First-principles data

Crystal & Symmetry & Case & Method & Volume [Å³/atom] & measured \\
\hline
Rh2CoPtAl4 & R-3m, #166 & -2% biaxial strain parallel to (0001) & MACE-MPA-0 (machine-learned potential) & 13.1 & - \\
In4GaAs4P & R3m & - & PET-OMAD-S (machine-learned potential) & 26.6 & - \\
ordered Ga0.2Al0.8As0.2Sb0.8 & Imm2, #44 & external pressure of 1 GPa & r²SCAN & 27.6 & - \\
Zn6SnSiNF & F-43m, #216 & - & PET-MAD-S 1.6 (machine-learned potential) & 15.8 & - \\
HgBr2 & Cmc21 & at 3 GPa & LDA & 25.3 & HgBr2 (Cmc21) at ambient pressure: volume 32.73 Å³/atom (diffraction) \\
NiCuAl2 & Imm2, #44 & - & LDA & 12.2 & - \\
Mg3Lu4Al & P4/mmm, #123 & - & GGA-PBEsol & 23.8 & - \\
CaTiH6 & R-3m, #166 & - & PET-MAD-S 1.6 (machine-learned potential) & 9.6 & - \\